We ran r2SCAN on Hf2ZrC3 [P-3m1] and found that its average DOS within approximately ±0.2 eV of the Fermi level is 0.123 states/eV per atom, its direction-averaged Drude plasma frequency is 3.536 eV, its intraband plasma frequency ωp (E ∥ ab) is 3.543 eV, its Drude plasma frequency for light polarized along c is 3.522 eV, its direction-averaged ρλ is 28.84 10⁻¹⁶ Ω m² and its (ρλ)_ab is 28.78 10⁻¹⁶ Ω m².
When rhombohedral CdCN2 [R-3m] is calculated with PBEsol (remark: doubtful), the isotropic average of the lattice thermal conductivity tensor at 300 K is 6.214 W m⁻¹ K⁻¹, the lattice contribution to the c-axis thermal conductivity at 300 K is 7.852 W m⁻¹ K⁻¹ and the average lattice thermal conductivity of the isotopically pure crystal at 300 K is 6.260 W m⁻¹ K⁻¹.
When D022 Al3Nb (+2% uniaxial strain along [110]) is calculated with PBEsol, the average DOS within approximately ±0.2 eV of the Fermi level is 0.134 states/eV per atom, the direction-averaged Drude plasma frequency is 1.604 eV, the direction-averaged ρλ is 70.38 10⁻¹⁶ Ω m², the E_strained − E_unstrained is 5.750 meV atom⁻¹ and the σ_uniaxial (tensile > 0) is 5.724 GPa.
We ran vdW-DF-C09 on trigonal Al2SrSi2 [P-3m1] and found that its average DOS within approximately ±0.2 eV of the Fermi level is 0.141 states/eV per atom.
We ran PBEsol on monoclinic Rh3Li2NaO6 [C2/m] and found that its ε(0) is 22.7.
When tetragonal ordered Cd0.5Zn0.5Se [P-4m2] (-2% uniaxial strain along [001]) is calculated with HSE06@PBE, the calculated energy gap is 1.77 eV. In the lab, unstrained Cd0.5Zn0.5Se (alloy, F-43m) shows a band gap of 2.1 eV (experimental value quoted from Adachi's 2009 compilation).
When CrB-type MoB is calculated with PBE, the calculated energy gap is 0.00 eV. In the lab, MoB (Cmcm) shows a band gap of 0 eV (β, metallic, no gap).
We ran PET-OMAD-S (machine-learned potential) on ScAlN2 [P-4m2] (+2% biaxial strain in the (001) plane) and found that its E_strained − E_unstrained is 5.190 meV atom⁻¹ and its average in-plane normal stress (+ tensile, − compressive) is 3.306 GPa.